## BaAl2O4 (P6322)
optPBE-vdW results
average electron effective mass: 0.44 m_e

## Fe₂P₂O₇ (iron(II) diphosphate) (C2/m), under uniaxial strain of +0.5% in the [010] direction
TPSS results
max. atomic spin moment m_s: 3.626 μB

## P1 Rh1 Sm1 (I4₁md), with the lattice vectors of LaRhP
DFT-HSE06 results
net magnetic moment μ: 1.72 μB/atom

## Al1 In2 Sb3 (Cmcm)
DFT-HSE06 results
theoretical E_g: 0.00 eV

## Al2 Mg6 Sr1 (P4/mmm), under biaxial strain of +1.5% in the (001) plane, other dimensions fixed
DFT-PBEsol results
E_strain: 2.843 meV per atom
mean in-plane normal stress in the tension-positive convention: 1.244 GPa

## Cu1 Si1 Ti1 (P6₃/mmc)
DFT-r2SCAN results
volume per atom: 13.6 Å^3/atom

## Ga3 Pt5 (Pbam)
DFT-HSE06 results
theoretical E_g: 0.00 eV

## Cr2 Rh3 (I4/mmm)
DFT-PBEsol results
heat of formation: -0.08 eV/atom

## CaNb₂O₆ (calcium metaniobate) (Pbcn)
MACE-MPA-0 (machine-learned potential) results
volume per atom: 13.2 Å^3/atom
experimental value: volume = 12.41 Å³/atom (diffraction)

## Ni₂SiO₄ (dinickel orthosilicate) (Fd3̄m), +1% equibiaxial strain in (001)
rigid-ion Morse (force field) results
volume per atom: 9.6 Å^3/atom
experimental value: unstrained Ni2SiO4 (Fd-3m): volume = 9.30 Å³/atom (296 K, diffraction)

## HgS (I-4m2)
DFT-r2SCAN results
theoretical E_g: 0.00 eV
experimental value: HgS (trigonal): band gap = 2.0 eV (approximate value)

## Fe2 Ge3 Mn1 (Cmmm)
DFT (LDA) results
heat of formation: -0.22 eV/atom

## C3S8 (P-1), at 4.5 GPa
rVV10 results
frequency of the lowest Γ-point optical mode (negative values denote imaginary frequencies): 56.76 cm-1

## Ag3 O1 P1 S3 (Cm)
DFT-PBEsol results
theoretical E_g: 0.64 eV

## LiLuNiSn (F-43m)
DFT-PBEsol results
remark: without LO-TO splitting
highest optical phonon frequency at Γ: 387 cm-1

## Br2 Hf1 I4 In2 (C2/m), -1.5% equibiaxial strain in (100)
DFT-HSE06 results
lattice parameter a: 13.57 Å
unit-cell edge length b: 8.030 Å
unit-cell edge length c: 8.033 Å
density ρ: 5.029 g/cc
nearest-neighbor distance averaged over all atoms: 2.890 Å
minimum first-shell coordination distance d_min of Hf: 2.569 Å